Calculated properties

With DFT-HSE06, we obtain for Zn₂SnS₄ [No. 121] a mean atomic volume of 23.0 Å³ per atom.
With DFT-r2SCAN, we obtain for Ti4Pt4SnSi3 [I-42m] (remark: without LO-TO splitting) a highest-frequency Γ mode without LO–TO splitting of 360 cm⁻¹.
Calculations on ZrNb [P4/nmm] with DFT-r2SCAN yield a mean atomic volume of 20.6 Å³ per atom.
Calculations on Al₂CO (aluminum monoxycarbide) [No. 115] (+2% biaxial strain in the (001) plane) with DFT-HSE06 yield a calculated E_gap of 2.28 eV.
Calculations on Fe₂CrCSn [No. 123] (+1.5% uniaxial strain along [001]) with PBEsol+DMFT yield a largest long-lived d-shell local moment in the paramagnetic state of 1.273 μB, a maximum short-time (τ = 0) d-shell moment of 2.335 μB and a mass enhancement factor of 3.272.
Calculations on LiInSeS [I212121] with SevenNet-l3i5 (machine-learned potential) yield an incompressibility of 32 GPa.
With DFT-PBEsol, we obtain for Pt2Cl5F3 [Cm] an average electron effective mass of 0.67 mₑ.
Calculations on TiAg₅ [No. 123] (on the lattice of HfAg5) with WC yield a net magnetic moment μ of 0.17 μB per atom.
With DFT-r2SCAN, we obtain for In₃AlSe₆ [No. 146] (-1.5% biaxial strain in the (0001) plane) a wavenumber of the lowest-lying optical phonon at the Brillouin zone centre (negative if imaginary) of 52.69 cm⁻¹.
Calculations on Pb₂SeTe [No. 129] (+1.6% biaxial strain in the (001) plane) with DFT-HSE06 yield a mean atomic volume of 33.0 Å³ per atom.
Calculations on Ta₄W [No. 166] with OFR2 yield a mean atomic volume of 17.3 Å³ per atom.
With SCAN, we obtain for Pb2SnS2Te [P-3m1] (+2.4% uniaxial strain along [0001], other dimensions held) a calculated smallest direct gap of 0.432 eV.
Calculations on TaWZr₂C₄ [No. 10] (on the lattice of TaWV2C4) with HISS+SOC yield a calculated E_gap of 0.00 eV.
With HSE12s, we obtain for InGa3Te2S2 [P3m1] (+1.12% shear strain between [1-100] and [11-20]) a calculated E_gap of 0.60 eV.
Calculations on fluorite-type iron disilicide (+0.5% biaxial strain in the (111) plane) with HSEsol (remark: without LO-TO splitting) yield a highest-frequency Γ mode without LO–TO splitting of 336 cm⁻¹.
With DFT-r2SCAN, we obtain for ScPdNi₄ [No. 216] (-3% uniaxial strain along [110]) (remark: without LO-TO splitting) a highest-frequency Γ mode without LO–TO splitting of 381 cm⁻¹.
Experimentally, unstrained LaWN3 (R3c) has a smallest direct gap of 2.2 eV (powder). With HISS, we obtain for LaWN3 [Pmc21] (on the lattice of YWN3) a calculated smallest direct gap of 3.179 eV.
With r2SCAN+SOC, we obtain for BaPdCuGa [No. 160] (-1.5% biaxial strain in the (0001) plane) a mean atomic volume of 22.9 Å³ per atom.
Calculations on NaLa2CsTe4 [P2/m] (on the lattice of NaLa2TlTe4) with DFT-HSE06 yield a wavenumber of the lowest-lying optical phonon at the Brillouin zone centre (negative if imaginary) of 36.50 cm⁻¹.
Calculations on Ba₃AlO [No. 221] with DFT-PBEsol yield a Poisson's ratio (Voigt–Reuss–Hill average) of 0.289, a speed of sound (longitudinal, polycrystalline) of 3.544 km/s, an aggregate shear-wave velocity V_S of 1.932 km/s and a Debye temperature derived from elastic moduli of 203.8 K.
Calculations on Ti₄VC₄ [No. 87] with DFT-PBEsol (remark: without LO-TO splitting) yield a highest-frequency Γ mode without LO–TO splitting of 725 cm⁻¹.
Calculations on Na₃In₃SeS₅ [No. 157] (at 0.5 GPa) with DFT-r2SCAN (remark: without LO-TO splitting) yield a highest-frequency Γ mode without LO–TO splitting of 285 cm⁻¹.
With B1WC, we obtain for Ga₂Se₂Te [No. 109] (+3% biaxial strain in the (100) plane) a calculated E_gap of 2.31 eV.
Calculations on Ca₄N₂ClI [No. 187] (-3% uniaxial strain along [11-20]) with DFT (LDA) (remark: without LO-TO splitting) yield a highest-frequency Γ mode without LO–TO splitting of 525 cm⁻¹.